Computed values

In the lab, ZnS (P63mc) shows a volume of 19.76 Å³/atom (10-layer polytype, diffraction). At the PET-OMat-S (machine-learned potential) level, 10H-ZnS in P63mc shows an average volume per atom of 20.2 Å³/atom.